According to r2SCAN, tetragonal Mo2TaO6 in P42/mnm has a volume of 11.5 Å³ per atom.
At the r2SCAN+rVV10 level, tetragonal AlLa2Sb4 in P-4m2 shows a volume of 29.3 Å³ per atom.
At the r2SCAN level, tetragonal Zn5AgCu4 in P4/mmm shows a volume of 13.1 Å³ per atom.
According to r2SCAN+rVV10, triclinic IrFeSb4C6O6F26 in P1 has a volume of 15.0 Å³ per atom.
At the r2SCAN level, hexagonal Ni4TbB in P6/mmm shows a volume of 12.1 Å³ per atom.
According to r2SCAN, cubic SnNiScLi in F-43m has a volume of 15.5 Å³ per atom.
According to r2SCAN, pyrochlore terbium titanate has a volume of 11.8 Å³ per atom.
At the r2SCAN+rVV10 level, MgBiSb in I4/mmm (no spin) shows a volume of 30.2 Å³ per atom.
Experiment gives PtSb (P63/mmc) a volume of 20.20 Å³/atom (diffraction). At the PBEsol level, stumpflite (PtSb) shows a volume of 20.6 Å³ per atom.
At the r2SCAN0 level, rhombohedral RuHf7O16 in R-3m shows a volume of 10.6 Å³ per atom.
According to HSE06, orthorhombic Cu16Sr8O15Se in Fmm2 has a volume of 15.4 Å³ per atom.
According to r2SCANh, monoclinic ordered In0.75Al0.25N in Cm has a volume of 14.1 Å³ per atom.
At the r2SCAN level, orthorhombic Pt2Tc in Immm shows a volume of 14.8 Å³ per atom.
At the r2SCAN level, hexagonal Cr5N6 in P63/mcm shows a volume of 8.7 Å³ per atom.
Measurements on ZnBa2As2 (Ibam) find a volume of 30.14 Å³/atom (200 K, diffraction). According to r2SCAN, orthorhombic ZnBa2As2 in Ibam has a volume of 30.8 Å³ per atom.
According to r2SCAN, hexagonal Sn2PbIr2 in P63/mmc has a volume of 21.3 Å³ per atom.